Crystal & Symmetry & measured & Method & Volume [Å^3/atom] \\
\hline
C2CaNi & P41, tetragonal & - & DFT (PBE) & 12.7 \\
Br6K2Tc & Fm-3m, cubic & - & r2SCAN+rVV10 & 30.3 \\
BeLaPt & P63/mmc, hexagonal & - & r2SCAN meta-GGA & 20.5 \\
LaNi2O4 & I41/a, tetragonal & - & DFT (PBE) & 11.9 \\
spinel CuS4V2 & - & - & r2SCAN meta-GGA & 17.1 \\
AlInTe4Zn & I-4, tetragonal & - & HSE06 hybrid DFT & 32.6 \\
InRbTe2 & I4/mcm, tetragonal & - & r2SCAN+rVV10 & 35.9 \\
SbAs & R3m & SbAs (R-3m): volume = 25.35 Å³/atom (diffraction) & r2SCAN meta-GGA & 26.7 \\